| Crystal | Symmetry | Functional | Result | experiment |
|---|---|---|---|---|
| AlSb doped to 10^20.45 cm⁻³ with zinc and grown at 700 °C with the anion chemical potential a fraction 0.75 of the way from the anion-poor to the anion-rich limit | - | Our DFT code (r2SCAN) | log10 of the holes per cm³ 20.45; log10 of the solubility per cm³ 20.50; supersaturation -0.0314 eV | - |
| Ba2PtTiO6 | Fm-3m | DFT-r2SCAN | net moment 0.0 μB/atom | - |
| AuSbY(110) surface | F-43m, #216 | r2SCAN+rVV10 | work function 4.1 eV | - |
| LaRu(110) surface | Pm-3m, #221 | DFT-PBE | work function 3.0 eV | - |
| GeHfLi | P4/nmm, #129 | DFT-PBE | density 8.27 g/cm³; cohesive energy 4.45 eV/atom; states at Fermi level 0.43 per eV per atom | - |
| Si-face 3C-SiC(111) terminated with 2/3 ML CN and 1/3 ML I under −2% strain | - | VASP (HSE06) | ionisation potential 9.08 eV; electron affinity 6.97 eV | - |
| Si with 2×10¹⁴ cm⁻³ B at +0.45% strain | - | effective-mass theory with HSE06 parameters and dopant level | binding energy 35.6 meV; rms radius 2.95 nm | - |
| phoenicochroite (dilead chromate oxide) | - | r2SCAN+rVV10 | volume 16 Å³/atom | volume 16.03 Å³/atom (diffraction) |
| CeSbZr | I4/mmm, #139 | r2SCAN+rVV10 | energy of formation -0.9 eV/atom | - |
| SiC: 4H-SiC with 2 Cl and 1 H added, in charge state +2, structure 2cd010 | - | Our DFT code (PBEsol) | energy from the start -2.17 eV | - |
| Al2Dy3Ni6 | Im-3m, #229 | DFT-r2SCAN | energy of formation -0.6 eV/atom | - |
| GeTeZr | I4/mmm, #139 | DFT-r2SCAN | net moment 0.0 μB/atom | - |